Simulation summary

SiGe$_{7}$ in Amm2, neutral vacant Ge site (site 2 of 5), supercell size: 32 atoms, chemical potential limit: Si-rich by rSCAN (remark: doubtful: it includes the strain energy of another functional's geometry) → defect formation enthalpy ΔH$_{f}$ 3.10 eV
CdInAlO$_{4}$ in Cm, neutral vacant In site, 28-atom supercell, -1.6% in-plane biaxial strain, (11$\bar{2}$0)-oriented in the ordered crystal's frame by DFT-PBEsol → computed width of the largest electronic gap close to E$_{F}$ 1.254 eV, computed gap between the highest occupied and lowest unoccupied levels 0.000 eV
La$_{2}$O$_{2}$Te in I4/mmm, (101)-oriented surface, 7.9 Å slab by DFT-HSE06 → computed E$_{g}$ (direct) 2.092 eV
rock-salt PbSe by DFT-PBEsol → a 6.093 angstrom, density 8.402 g/cm³, average nearest-neighbor distance ⟨d$_{NN}$⟩ 3.047 angstrom, shortest interatomic distance 3.047 angstrom [observed: a = 6.124 Å, density 8.1 g/cm³ (clausthalite, cubic, single crystal)]
CuSn$_{4}$AuBi$_{4}$ in C2, (100)-oriented surface, 9.9 Å slab by DFT-r2SCAN → workfunction 3.88 eV
K$_{2}$AgBiSb$_{2}$ in P$\bar{4}$m2, Ge replacing Bi, 1 out of 4 by DFT-PBE → substitution energy 0.01 eV
rock-salt NaCl, (001)-oriented surface, 14.0 Å slab by DFT-PBEsol → ionization energy 6.69 eV [observed: NaCl (Fm-3m): ionisation energy 8.54 eV (photoelectric threshold)]
TiP-type HfP in P63/mmc, neutral P-on-Hf antisite, 32-atom cell, Hf-rich by PET-OMat-S (machine-learned potential) → defect formation enthalpy ΔH$_{f}$ 6.40 eV
Cd$_{2}$Al$_{4}$Se$_{5}$S$_{3}$ in Cm by PBE+D3(BJ) (remark: doubtful: it includes the strain energy of another functional's geometry) → ΔH$_{f}$ -0.87 eV per atom
1T-HfS2 in P-3m1, sheet, 3 layers by DFT-r2SCAN → ionization energy 6.69 eV
SnGe$_{4}$STe$_{4}$ in Cm, neutral antisite Ge on the Te sublattice (site 1 of 4), 30-atom supercell, elemental reference states by PET-OMat-S (machine-learned potential) → defect formation enthalpy ΔH$_{f}$ 1.43 eV
Ag$_{10}$NiPdSn$_{4}$ in Fmm2 by DFT (LDA) → ΔH$_{f}$ -0.04 eV per atom